Simulation summary

Compound & Space group & Case & Theory & Remark & Result & expt. \\
\hline
AlGaP2 & Cm & - & PBEsol & - & mean interatomic distance between phosphorus and its 4 nearest neighbouring atoms 2.362 Å & - \\
(110)-oriented L10 NiZn surface & - & 11.5 Å film & PET-OMat-S (machine-learned potential) & - & specific surface energy 1.59 J m⁻² & - \\
BaSi2 & I4_1/amd & - & PBEsol & - & density ρ 4.324 g/cm^3; average distance from each atom to its closest neighbor 2.657 Å; a-axis lattice constant 4.597 Å; c-axis lattice parameter 14.07 Å; mean interatomic distance between silicon and its 3 nearest neighbouring atoms 2.502 Å & BaSi2 (orthorhombic BaSi2 type, Pnma): density = 3.54 g/cm³ \\
Si6CN7 & Pm & middle pair & SevenNet-l3i5 (machine-learned potential) & - & E_int of the pair (< 0 for attraction) -0.201 eV & - \\
InAl3As4 & I4/mmm & (100) surface, 13.4 Å film & LDA & doubtful: it includes the strain energy of another functional's geometry & specific surface energy 0.53 J m⁻² & - \\
TiGa3O6 & R3 & - & optB88-vdW & - & density of states N(E) averaged over approximately EF ± 0.4 eV 0.317 states/eV per atom; spin polarization ratio near the Fermi energy 89.94 %; maximum local spin moment 0.777 Bohr magnetons & - \\
(100)-oriented In2TeS surface & Pmn2_1 & 8.5 Å film & PBE & - & average distance from each atom to its closest neighbor 2.576 Å; distance between the top and bottom atomic planes of the slab 7.473 Å; minimum distance between any two atoms 2.417 Å & - \\
Ru3Al & Immm & - & PBEsol & - & volume 13.4 Å³ per atom & - \\
GeSSe & P3m1 & - & r2SCAN+D3(BJ) & - & volume 21.2 Å³ per atom & - \\
Cu2BiSb & P-6m2 & Cd on the Bi site (Cd_Bi), under -2% of biaxial strain in the (0001) plane, 25% Cd & WC & - & density of states N(E) averaged over approximately EF ± 0.4 eV 0.359 states/eV per atom & - \\
(11-20)-oriented MgHgZnTe3 surface & P3m1 & 9.0 Å film & PBE & doubtful: it includes the strain energy of another functional's geometry & specific surface energy 0.24 J m⁻² & - \\
GeSi5 & P-3m1 & Al on the Ge site (Al_Ge), 1 in 8 & mBJ & doubtful & net magnetic moment of the simulation cell (spin only) 0.378 Bohr magnetons; maximum local spin moment 0.029 Bohr magnetons & - \\
CoNiGeSi & P4mm & - & PET-OMat-S (machine-learned potential) & - & volume 12.3 Å³ per atom & - \\
NbMo5 & Cmmm & - & PBEsol & - & a-axis lattice constant 3.148 Å; unit-cell edge length b 4.467 Å; c-axis lattice parameter 13.34 Å; density ρ 10.14 g/cm^3; average distance from each atom to its closest neighbor 2.699 Å; minimum distance between any two atoms 2.689 Å & - \\
(010)-oriented YIn2N3 surface & Immm & 9.6 Å film & rev-vdW-DF2 & - & ionization potential 4.33 eV & - \\
L10 NiFe & P4/mmm & - & PBEsol & - & a-axis lattice constant 2.471 Å; c-axis lattice parameter 3.527 Å & a = 2.533, c = 3.582 Å (diffraction) \\
ε-Fe3N & - & neutral O interstitial (O_i), 24-atom cell & TPSS & - & density of states N(E) averaged over approximately EF ± 0.4 eV 0.816 states/eV per atom; spin polarization ratio near the Fermi energy -37.14 %; net magnetic moment of the simulation cell (spin only) 37.88 Bohr magnetons; maximum local spin moment 2.394 Bohr magnetons & - \\
(10-10)-oriented Ga5AlN6 surface & P31m & 9.6 Å film & MACE-MPA-0 (machine-learned potential) & - & specific surface energy 1.58 J m⁻² & - \\
fluorite-type LuH2 & Fm-3m & - & PBEsol & - & volume 10.1 Å³ per atom & volume = 10.62 Å³/atom (diffraction) \\
Ga8Se5S3 & - & sheet & MACE-MPA-0 (machine-learned potential) & - & formation enthalpy -0.62 eV per atom & - \\
Cu3Sn & P63/mmc & Co substituting for Cu, 8.33% Co & PBEsol & - & a-axis lattice constant 5.462 Å; c-axis lattice parameter 4.264 Å; average bond length at the dopant site (12 nearest neighbors) 2.667 Å; per-atom volume change ΔV/V0 -1.256 % & - \\
(110)-oriented GaAs surface & - & 6.1 Å film & HSE06@PBE & - & ionization potential 5.37 eV & ionisation energy = 5.5 eV (zinc blende, single crystal, (110) face, cleaved in UHV) \\
HfZrS2Se2 & P3m1 & - & PBE+D3(BJ) & - & a-axis lattice constant 3.674 Å; c-axis lattice parameter 11.81 Å & - \\
LiCoAs & P4/nmm & - & PBE & - & volume 14.4 Å³ per atom & - \\